- Al3 As2 Ga1 P1 Sb1 in Amm2, no. 38: PET-OMat-S (machine-learned potential) V/N 24.4 Å³/atom
- Ga1 N3 Sc2 in P-6m2, no. 187: MACE-MPA-0 (machine-learned potential) V/N 12.8 Å³/atom
- As2 Ga1 In2 Sb1 in Cm, no. 8: DFT (PBEsol) V/N 28.3 Å³/atom
- 10H-silicon carbide in P3m1, no. 156, at p = 5 GPa: PET-MAD-S 1.6 (machine-learned potential) V/N 10.1 Å³/atom [experiment: SiC (P3m1) at ambient pressure: volume 10.34 Å³/atom (diffraction)]
- Re1 W2 in Fmmm, no. 69: PET-MAD-S 1.6 (machine-learned potential) V/N 15.5 Å³/atom
- Al1 Ga1 In1 N4 Sc1 in Imma, no. 74, (010) biaxial strain, ε = +1.6%: PET-OMat-S (machine-learned potential) V/N 10.9 Å³/atom
- Cd1 Pb1 Se1 Te1 in R3m, no. 160: DFT (PBEsol) V/N 27.6 Å³/atom
- bct silicon in I4/mmm, no. 139: DFT (PBE) V/N 21.6 Å³/atom [experiment: Si (Fd-3m): volume 20.02 Å³/atom (298 K, diffraction)]
- Ge1 Sb8 Sn1 Te14 in P2/m, no. 10: rev-vdW-DF2 V/N 32.0 Å³/atom
- In1 Na1 O1 in F-43m, no. 216: SevenNet-0 (machine-learned potential) V/N 19.1 Å³/atom
- rock-salt barium selenide: rSCAN V/N 36.9 Å³/atom [experiment: volume 35.94 Å³/atom (diffraction)]
- Ca1 O4 Zn3 in I-42m, no. 121, uniaxial [100] strain of +1%: r2SCAN meta-GGA V/N 13.1 Å³/atom
- Mo1 O9 Re2 in Cmmm, no. 65: DFT (PBE) V/N 15.1 Å³/atom
- ScY2GaN4 in Cm, at 7.5 GPa: PET-OMat-S (machine-learned potential) V/N 14.3 Å³/atom
- In1 O2 Sc1 Se1 in P2/m, no. 10: DFT (PBEsol) V/N 16.7 Å³/atom
- Al2 Si2 Y1 in P-3m1, no. 164, uniaxial [1-100] strain of +2.4%: DFT (PBE) V/N 20.3 Å³/atom [experiment: unstrained Al2 Si2 Y1 (P-3m1): volume 20.06 Å³/atom (diffraction)]
- yttrium tantalate (YTaO4) in Cmmm, no. 65: DFT (PBEsol) V/N 13.1 Å³/atom [experiment: YTaO4 (P2/c): volume 12.22 Å³/atom (diffraction)]
- ordered AlAs0.25Sb0.75 in I-42m, no. 121, (001) biaxial strain, ε = -1.2%: SCAN V/N 27.3 Å³/atom
- Li4 O8 Se1 Te1 in Amm2, no. 38: MACE-MPA-0+D3(BJ) (machine-learned potential) V/N 11.4 Å³/atom
- Bi2 Ga2 In1 Sb1 in P3m1, no. 156, (0001) biaxial strain, ε = +1.5%: vdW-DF-cx V/N 34.5 Å³/atom
- rock-salt silver chloride, (110) biaxial strain, ε = -1.5%: RPBE V/N 23.8 Å³/atom [experiment: unstrained AgCl (Fm-3m): volume 21.33 Å³/atom (diffraction)]
- CsCl-type nickel monoaluminide: DFT (PBE) V/N 12.1 Å³/atom [experiment: volume 11.96 Å³/atom (diffraction)]
- As2 Mn2 Sr1 in P-3m1, no. 164, (0001) biaxial strain, ε = +2%: PET-OMat-S (machine-learned potential) (remark: not the ground state) V/N 21.9 Å³/atom
- Hf4Sn2SiGeO16 in P-4m2: DFT (PBEsol) V/N 12.1 Å³/atom